DFT results

* trigonal Ni3MgLi2H9 in P-3m1, trigonal: PET-OMat-S (machine-learned potential) volume 7.0 Å³ per atom
* trigonal Sn5SiGe6 in P3m1, trigonal, under biaxial strain of -2% in the (0001) plane: PET-OMAD-S (machine-learned potential) volume 26.5 Å³ per atom
* CaAg6Sn2 in P4/mmm: SevenNet-l3i5 (machine-learned potential) (remark: doubtful: it relaxed to a cell whose proportions differ from the given one's by over 8%) volume 21.9 Å³ per atom
* cubic dicobalt silicide in Fm-3m, cubic: DFT (r2SCAN) volume 11.9 Å³ per atom [experiment: Co2Si (Pnma): volume = 10.89 Å³/atom (diffraction)]
* monoclinic SnTa2O6 in C2/c, monoclinic, under biaxial strain of -4.5% in the (010) plane: hybrid DFT (HSE06) volume 12.3 Å³ per atom [experiment: unstrained SnTa2O6 (Cc): volume = 12.85 Å³/atom (diffraction)]
* alpha-CF4 in C2/c, at 4 GPa: rVV10 (remark: doubtful: two programs disagree under rVV10) volume 10.1 Å³ per atom [experiment: CF4 (C2/c) at ambient pressure: volume = 13.28 Å³/atom (diffraction)]
* rhombohedral RbBrI6 in R-3m, rhombohedral: DFT (r2SCAN) volume 49.4 Å³ per atom
* triclinic C10H12N2O4 in P-1, triclinic: HSE06+D3(BJ) volume 8.8 Å³ per atom [experiment: volume = 9.23 Å³/atom (294 K, diffraction)]
* zircon-type lutetium orthovanadate, +0.5% [110] uniaxial strain: SevenNet-0 (machine-learned potential) volume 13.1 Å³ per atom [experiment: unstrained LuVO4 (I41/amd): volume = 12.80 Å³/atom (298 K, diffraction)]
* tetragonal Mo3Nb5 in P4/mmm, tetragonal, external pressure of 5 GPa: SevenNet-0 (machine-learned potential) volume 17.0 Å³ per atom
* tetragonal ScLuSi in I4/mmm, tetragonal: DFT-PBEsol volume 21.0 Å³ per atom
* trigonal AgTa2Te4 in P3m1, trigonal: rev-vdW-DF2 volume 25.8 Å³ per atom